Computed values

At the optPBE-vdW level, Fe6AlGe (P-6m2) (in the ferromagnetic phase) shows a volume of 12.1 Å³/atom.
At the PET-OMat-S (machine-learned potential) level, Mg2Cu3Si (R-3m) shows a volume of 14.4 Å³/atom.
According to HSE12, Ti5Ni6Al (Immm) has a volume of 13.0 Å³/atom.
At the PBEsol level, Ta4Nb4Mo (I4/mmm) shows a volume of 17.3 Å³/atom.
At the PBEsol level, dimolybdenum trioxide (R-3c) ([11-20] axis strained uniaxially by +2%) shows a volume of 10.4 Å³/atom.
At the MACE-MPA-0+D3(BJ) (machine-learned potential) level, WCl3Br (C2/m) (at 1.5 GPa) shows a volume of 22.4 Å³/atom.
At the LDA level, Fe4CoAl2 (R-3m) (P = 2 GPa) shows a volume of 10.7 Å³/atom.
At the PBEsol level, Sr2BiSbO4BrCl (Pm) (P = 8 GPa) shows a volume of 18.7 Å³/atom.
According to r²SCAN, diamond-cubic germanium (Fd-3m) has a volume of 22.9 Å³/atom. In the lab, it shows a volume of 22.63 Å³/atom (298 K, diffraction).
According to HSE06, SnPtO4 (Cmmm) has a volume of 11.4 Å³/atom.
According to r²SCAN, ZrV2N (Cmmm) (P = 10 GPa) has a volume of 12.7 Å³/atom.
At the r²SCAN level, Zr3VC2P2 (P-3m1) shows a volume of 14.6 Å³/atom.